Computed values

CdCN2 (space group R-3m) by r2SCAN -> mean lattice thermal conductivity at 300 K 7.346 W/(m K), lattice thermal conductivity along the c axis at 300 K 9.223 W/(m K), mean lattice thermal conductivity at 300 K with a single isotope of each element 7.413 W/(m K)
delafossite YCuO2 (space group R-3m) by PET-OMat-S (machine-learned potential) -> mean lattice thermal conductivity at 300 K 18.50 W/(m K), lattice thermal conductivity across the c axis at 300 K 15.45 W/(m K), lattice thermal conductivity along the c axis at 300 K 24.60 W/(m K), mean lattice thermal conductivity at 300 K with a single isotope of each element 18.63 W/(m K)
orthorhombic Mg$_3$ZnO$_4$ (space group Pmmm), at 16 GPa by r2SCAN -> mean lattice thermal conductivity at 300 K 37.78 W/(m K), mean lattice thermal conductivity at 300 K with a single isotope of each element 40.25 W/(m K)
NaLuTe2 (space group R-3m) by r2SCAN -> mean lattice thermal conductivity at 300 K 2.104 W/(m K), lattice thermal conductivity across the c axis at 300 K 2.623 W/(m K), lattice thermal conductivity along the c axis at 300 K 1.066 W/(m K), mean lattice thermal conductivity at 300 K with a single isotope of each element 2.127 W/(m K)
tetragonal Al$_3$B$_2$As$_5$ (space group I$\bar{4}$m2) by PET-MAD-S 1.6 (machine-learned potential) -> mean lattice thermal conductivity at 300 K 52.69 W/(m K), lattice thermal conductivity across the c axis at 300 K 61.68 W/(m K), mean lattice thermal conductivity at 300 K with a single isotope of each element 53.63 W/(m K)
Ca2SSe (space group R-3m), +1.5% biaxial strain in the (0001) plane by PET-OMAD-S (machine-learned potential) -> mean lattice thermal conductivity at 300 K 7.696 W/(m K), lattice thermal conductivity across the c axis at 300 K 7.529 W/(m K), lattice thermal conductivity along the c axis at 300 K 8.029 W/(m K), mean lattice thermal conductivity at 300 K with a single isotope of each element 8.028 W/(m K)
NiAs-type MgSe, -0.75% biaxial strain in the (0001) plane by PET-OMAD-S+D3(BJ) (machine-learned potential) -> mean lattice thermal conductivity at 300 K 7.251 W/(m K), lattice thermal conductivity across the c axis at 300 K 6.399 W/(m K), lattice thermal conductivity along the c axis at 300 K 8.954 W/(m K), mean lattice thermal conductivity at 300 K with a single isotope of each element 7.538 W/(m K)
GaSb, -1.5% biaxial strain in the (110) plane by PET-OMat-S+D3(BJ) (machine-learned potential) -> mean lattice thermal conductivity at 300 K 25.62 W/(m K), mean lattice thermal conductivity at 300 K with a single isotope of each element 26.35 W/(m K); vs experimental value: unstrained GaSb (zincblende, F-43m): thermal conductivity 0.33 W/(cm K)
tetragonal Hf$_2$TiSiO$_8$ (space group I$\bar{4}$m2), at 3 GPa by PET-OMat-S+D3(BJ) (machine-learned potential) -> mean lattice thermal conductivity at 300 K 5.066 W/(m K), lattice thermal conductivity across the c axis at 300 K 4.781 W/(m K), lattice thermal conductivity along the c axis at 300 K 5.637 W/(m K), mean lattice thermal conductivity at 300 K with a single isotope of each element 5.080 W/(m K)
tetragonal HfO$_2$ by r2SCAN (remark: doubtful: two programs disagree under PBEsol) -> mean lattice thermal conductivity at 300 K 4.289 W/(m K), lattice thermal conductivity across the c axis at 300 K 4.556 W/(m K), mean lattice thermal conductivity at 300 K with a single isotope of each element 4.292 W/(m K); vs experimental value: HfO2 (phase not stated): thermal conductivity 1.7 W/(m K) (298 K, typical insulator ceramic, specific gravity 9.0), thermal conductivity 1.1 W/(m K) (298 K)
cubic CaF$_2$ (space group Fm$\bar{3}$m) by r2SCAN (remark: doubtful) -> mean lattice thermal conductivity at 300 K 10.96 W/(m K), mean lattice thermal conductivity at 300 K with a single isotope of each element 11.02 W/(m K); vs experimental value: thermal conductivity 10 W/(m K) (295 K)
beta-Ga$_2$O$_3$ (space group C2/m), -4.5% biaxial strain in the (001) plane by r2SCAN -> mean lattice thermal conductivity at 300 K 20.47 W/(m K), mean lattice thermal conductivity at 300 K with a single isotope of each element 20.74 W/(m K); vs experimental value: unstrained Ga2O3 (β, C2/m): thermal conductivity 0.2 W/(cm K), or 20 W/(m K)